Calculated properties

Ga$_{5}$InP$_{3}$Sb$_{3}$ (P3m1) | GAM | average volume per atom: 27.0 Å3/atom
aluminium monotelluride (Fm$\bar{3}$m) | PBEsol+D3(BJ) | average volume per atom: 23.3 Å3/atom
BaCuSn (P6$_{3}$/mmc) | LDA | average volume per atom: 27.9 Å3/atom
B3 beryllium sulphide, under biaxial strain of +3% in the (001) plane | GGA-PBEsol | average volume per atom: 14.6 Å3/atom
anatase-type stannic oxide | LDA | average volume per atom: 13.3 Å3/atom; vs experiment: SnO2 (P42/mnm): volume 11.91 Å³/atom (diffraction)
skippenite (Bi$_{2}$Se$_{2}$Te) (R$\bar{3}$m), under biaxial strain of -0.75% in the (0001) plane | r²SCAN+D3(BJ) | average volume per atom: 30.6 Å3/atom; vs experiment: unstrained Bi2Se2Te (R-3m): volume 29.43 Å³/atom (diffraction)
Ge$_{2}$LaPt$_{2}$Zr (P$\bar{3}$m1) | HSE | average volume per atom: 20.0 Å3/atom
NaLiCdO2 (P3m1), -1.5% biaxial strain in the (11-20) plane | MACE-MPA-0 (machine-learned potential) | average volume per atom: 12.7 Å3/atom